DFT results

Task: estimate the r²SCAN result for tetragonal HfO$_{6}$Pb$_{2}$ (1 0 3) (space group P4$_{2}$/mnm, No. 136).
Answer: surface energy 1.3 J/m²

Task: estimate the r2SCAN+rVV10 result for monoclinic B$_{8}$EuF$_{32}$Mg$_{3}$ (space group C2/m, No. 12).
Answer: mass per unit volume 3.11 g/cc, formation energy ΔE$_{cp}$ relative to the most competing phases 27 meV per atom and crystal binding energy relative to isolated atoms 5.29 eV/atom

Q: What does r²SCAN give for hexagonal PaPt$_{3}$ (10$\bar{1}$2) (space group P6$_{3}$/mmc, No. 194)?
A: The workfunction is 4.6 eV.

Q: What does PBEsol give for rhombohedral O$_{6}$PtSr$_{4}$ (space group R$\bar{3}$c, No. 167)?
A: The volume is 15 Å3/atom.
In the lab, it shows a volume of 14.81 Å³/atom (diffraction).